DFT results

| formula | symmetry | functional | result | measured |
|---|---|---|---|---|
| C9H12CuN2O7 | P-1 | r²SCAN+rVV10 | distance to the next valence band of its spin 0.00 eV; distance to the valence top of the other spin 0.04 eV | - |
| intermetallic Sr2LaAg2 | P4/mbm | r2SCAN | reflectance (450 nm) 53 %; reflectance (550 nm) 59 %; reflectance (633 nm) 58 %; reflectance (650 nm) 58 % | - |
| BaPr2CoS5 (barium praseodymium cobalt sulfide) | I4/mcm | r2SCAN | volume 24 Å³ per atom | volume 23.23 Å³/atom (diffraction) |
| intermetallic Ta2CrMn | Fm-3m | r2SCAN | volume 14 Å³ per atom | - |
| Hf3Ti3GaSb2 (hafnium titanium gallium antimonide) | P-62m | r2SCAN | quadrupole coupling size (Ti) 4.29 MHz; highest NQR line (Ti) 0.894 MHz; field gradient Vzz (Ga) -5.68 ×10²¹ V/m²; field gradient's asymmetry (Ga) 0.00; quadrupole coupling size (Ga) 23.5 MHz; highest NQR line (Ga) 11.7 MHz | - |
| RbTl2TiCl6 (rubidium thallium titanium chloride) | P-1 | r²SCAN+U+rVV10 | hole mass (at 10° from [101]) 2.1 m_e; hole mass (at 8° from [10−1]) 6.7 m_e; hole mass (at 2° from the normal to the ac plane) 36 m_e | - |
| MgRuPtGa | Pmmm | r2SCAN | states at the Fermi level 0.31 per eV per atom | - |
| intermetallic ZrRhAg2 | I4/mmm | r2SCAN | formation energy -0.4 eV per atom | - |
| intermetallic Ti2TaPd8 | C2/m | r2SCAN | mean Bader charge (Ti) 1.55 e; mean Bader charge (Ta) 1.59 e; mean Bader charge (Pd) -0.59 e | - |
| MgV4O9 (magnesium vanadium oxide) | P4/n | r²SCAN+U shifted to the HSE06 gap | refractive index at 589 nm (across c) 1.97; refractive index at 589 nm (along c) 2.26 | - |
| intermetallic Sc6Co2Ru | Immm | r2SCAN | formation energy -0.2 eV per atom | - |
| CeCsSeS | P-6m2 | r²SCAN+rVV10 | nearest neighbours (Ce–S) 2.90 Å; nearest neighbours (Ce–Se) 2.99 Å; nearest neighbours (Cs–S) 3.53 Å; nearest neighbours (Cs–Se) 3.58 Å | - |
| Cu3BS4 | I-42m | r2SCAN | formation energy -0.4 eV per atom | - |
| CsLiHgSe2 (cesium lithium mercury selenide) | I-4m2 | HSE06 | computed least direct gap 1.76 eV; computed band gap with spin-orbit coupling 1.66 eV; computed least direct gap with spin-orbit coupling 1.66 eV | - |
| Au4Sn2BiSb (gold tin bismuth antimonide) | I4/mmm | r2SCAN | permittivity at 633 nm (ε1) -25; permittivity at 633 nm (ε2) 25 | - |
| YAsS | Pnma | r2SCAN | interband ε2 (0.5 eV) 21; interband ε2 (0.75 eV) 23; interband ε2 (1 eV) 20; interband ε2 (1.25 eV) 17; interband ε2 (1.5 eV) 17; interband ε2 (2 eV) 17 | - |
| NiTiF6 | Fm-3m | r²SCAN+U | energy above hull 11 meV/atom; density 3.18 g/cm³ | - |
| TiCrGeO6 | P42nm | r²SCAN+U | electron density of states mass 10 m_e; effective density of conduction states at 300 K 8.5e+20 per cm³; distance to the next conduction band of its spin 0.00 eV; hole mass 1.9 m_e; hole density of states mass 1.8 m_e; effective density of valence states at 300 K 6.2e+19 per cm³ | - |
| Pd4InAl3 | R3 | r2SCAN | wavelength (dip in reflectance) 550 nm; reflectance (dip in reflectance) 47 % | - |
| intermetallic BaPdZn2Ga | P4/mmm | r2SCAN | mean Bader basin volume (Ba) 28.6 Å³; mean Bader basin volume (Pd) 22.4 Å³; mean Bader basin volume (Zn) 21.1 Å³; mean Bader basin volume (Ga) 23.3 Å³ | - |
| LiSc2TaN4 (lithium scandium tantalum nitride) | Fmm2 | r2SCAN | electron mass (along a) 0.34 m_e; electron mass (along c) 0.35 m_e; electron mass (along b) 4.6 m_e | - |
| TlSn2VBr8 | P-1 | r²SCAN+U+rVV10 | energy above hull 54 meV/atom; density 5.01 g/cm³; formation energy with spin-orbit coupling -0.875 eV/atom | - |
| Cs3Ce2AgSe6 (cesium cerium silver selenide) | C2/m | r2SCAN | r2SCAN gap without the coupling 0.79 eV | - |
| Gd3Lu13O24 (gadolinium lutetium oxide) | C2 | r2SCAN | mean Bader basin volume (Gd) 15.0 Å³; mean Bader basin volume (Lu) 12.3 Å³; mean Bader basin volume (O) 15.2 Å³ | - |
| KBOF2 | P21/c | r2SCAN | nearest neighbours (B–O) 1.42 Å; nearest neighbours (B–F) 1.45 Å; nearest neighbours (K–F) 2.65 Å; nearest neighbours (K–O) 2.65 Å | - |
| intermetallic Ta4CrMn | P4/mmm | r2SCAN | bulk modulus 222 GPa | - |
| Tl3NpV2S6 (thallium neptunium vanadium sulfide) | C2/m | r2SCAN | magnetisation 0.34 T; spin polarisation at Fermi level 100 % | - |
| Eu2H3P3O9 | P-1 | r2SCAN | volume 13 Å³ per atom | - |
| PuK2I4Br2 | C2/m | r²SCAN+rVV10 | distance to the next valence band of its spin 0.09 eV | - |
| CsLiSO3·2H2O | Cm | r²SCAN shifted to the HSE06 gap | refractive index at long wavelengths 1.57; electronic permittivity 2.46; refractive index at 589 nm 1.58; birefringence at long wavelengths 0.031; birefringence at 589 nm 0.033; Abbe number 55 | - |
| Gd2H2ICl3 | P3m1 | r²SCAN+rVV10 shifted to the HSE06 gap | refractive index at 589 nm (across c) 2.09; refractive index at 589 nm (along c) 2.00 | - |
| Sc3YC2Se2 | P3m1 | r2SCAN | bulk modulus 117 GPa | - |